DFT results

| Formula | Symmetry | System | Functional | Remark | Result | expt. |
|---|---|---|---|---|---|---|
| Al2PSb | P3m1 | (11-20) surface, 8.2 Å film | DFT (PBEsol) | - | ionization potential 5.1 eV | - |
| wurtzite AlN(10-10) slab | P6_3mc | 8.1 Å thick film | HSE06@PBE | - | ionization potential 6.5 eV | AlN (P63mc): ionisation energy 9.5 eV (air-exposed epitaxial film, unchanged after sputter and anneal, synchrotron ARUPS) |
| W3Mo2 | Fmmm | Nb substituting for W (next to 2 Mo and 6 W), 8.33% Nb | r2SCAN+SOC | - | density of states within about 0.4 eV of the Fermi level 0.488 states/eV per atom | - |
| SrNiO2 | Cmcm | - | rigid-ion Morse (force field) | doubtful: it relaxed to a cell whose proportions differ from the given one's by over 8% | volume 15 Å³/atom | volume 14.34 Å³/atom (diffraction) |
| W2Mo(010) slab | Fmmm | 11.1 Å thick film | DFT (PBEsol) | - | work function 4.8 eV | - |
| TiNbAl6 | C2/m | neutral Al vacancy defect (Vac_Al) (next to 8 Al, 3 Nb and 1 Ti), simulation box of 24 atoms | DFT (PBE) | - | density of states within about 0.4 eV of the Fermi level 0.505 states/eV per atom | - |
| MnCoAs | P-62m | - | DFT (PBE) | - | magnetic moment 1.1 μB/atom | - |
| HfSnSe4 | C2/m | two-dimensional (2D) nanosheet, 1-layer slab | PBE+D3(BJ) | - | mean distance to the nearest neighbour 2.670 Å; height between the outermost atoms 3.368 Å; lattice constant a 3.779 Å; lattice constant b 13.15 Å | - |
| Al3PAs2 | P3m1 | neutral P vacancy defect (Vac_P), 54-atom supercell, referenced to the pure elements | revPBE+D3 | doubtful: it includes the strain energy of another functional's geometry | formation energy 4.4 eV | - |
| Heusler FeCo2Ge | - | - | DFT (PBEsol) | - | formation energy -0.2 eV/atom | formation enthalpy -46.39 kJ/mol (powder, 298 K, high-temperature direct synthesis calorimetry) |
| WS2 | - | vanadium substitutional on W in a sheet, 1 in every 12 substituted | DFT (PBE) | - | work function 5.7 eV | - |
| ordered Hf0.5Ti0.5Si(100) slab | Pmn2_1 | 7.4 Å thick film | DFT (PBE) | - | density of states within about 0.2 eV of the Fermi level 0.609 states/eV per atom | - |